Calculated properties

Ca2AlO4 (I4/mmm, No. 139) by PBEsol → mean atomic volume 11.4 Å3/atom
Ga6As3Sb2Bi (C2/m, No. 12) by PBEsol → mean atomic volume 21.3 Å3/atom
Li2CdIn (F-43m, No. 216) by LDA → mean atomic volume 17.4 Å3/atom
α-silver aluminate, +0.75% axial strain in the [11-20] direction by PBEsol → mean atomic volume 11.0 Å3/atom [observed: unstrained AgAlO2 (P63/mmc): volume 11.09 Å³/atom (diffraction)]
BaTiBi2 (Cmcm, No. 63) by AM05 → mean atomic volume 33.0 Å3/atom
KHgN3O6 (R3, No. 146) by PBEsol → mean atomic volume 14.7 Å3/atom
fcc tungsten by PBEsol → mean atomic volume 16.0 Å3/atom [observed: W (Im-3m): volume 15.85 Å³/atom (298 K, diffraction)]
Co4Pt3Mn2 (C2/m, No. 12), ε_biax = -2.4% in the (001) plane by PBEsol → mean atomic volume 12.2 Å3/atom
RuNiPtIn (F-43m, No. 216) by PBEsol → mean atomic volume 14.7 Å3/atom
Sn5SSe3Te (I4mm) by HSE06 → mean atomic volume 28.1 Å3/atom
La2PbZrO6 (R3) by PBEsol → mean atomic volume 16.0 Å3/atom
MoAg2Co (Cmcm, No. 63) by MACE-MPA-0 (machine-learned potential) → mean atomic volume 15.6 Å3/atom
SiS2 (P6322) by PBEsol0 → mean atomic volume 27.2 Å3/atom [observed: SiS2 (I-42d): volume 21.34 Å³/atom (diffraction)]
FeIr3 (Pm-3m), +0.75% uniaxial strain along [110] by PBEsol → mean atomic volume 13.4 Å3/atom
Mo3Co3Al2 (R32, No. 155) by r2SCAN → mean atomic volume 13.2 Å3/atom
Ba2PbZr2O7 (I4/mmm), at 10 GPa by PET-OMAD-S (machine-learned potential) → mean atomic volume 14.6 Å3/atom
eriochalcite (H4CuO2Cl2), P = 7.5 GPa by r2SCAN+D3(BJ) → mean atomic volume 9.9 Å3/atom [observed: H4CuO2Cl2 (Pmna) at ambient pressure: volume 12.48 Å³/atom (diffraction)]
β-Sn (I41/amd) by PBEsol → mean atomic volume 26.9 Å3/atom [observed: volume 27.05 Å³/atom (diffraction)]
UBi2O6 (P-3m1, No. 164) by PBEsol+SOC → mean atomic volume 13.7 Å3/atom
Ag2InGaS4 (I-42m, No. 121) by PET-MAD-S 1.6+D3(BJ) (machine-learned potential) → mean atomic volume 22.6 Å3/atom
PdCo2Sn4 (C2/m, No. 12), ε_biax = +1.6% in the (100) plane by MACE-MPA-0 (machine-learned potential) → mean atomic volume 19.2 Å3/atom
In2PAs (P-4m2) by GFN1-xTB (tight binding) → mean atomic volume 27.2 Å3/atom
YSCl (Pmmn, No. 59) by r2SCAN+D3(BJ) → mean atomic volume 26.5 Å3/atom
Ti2Au2AlGa (P-4m2, No. 115) by PET-OMat-S (machine-learned potential) → mean atomic volume 18.9 Å3/atom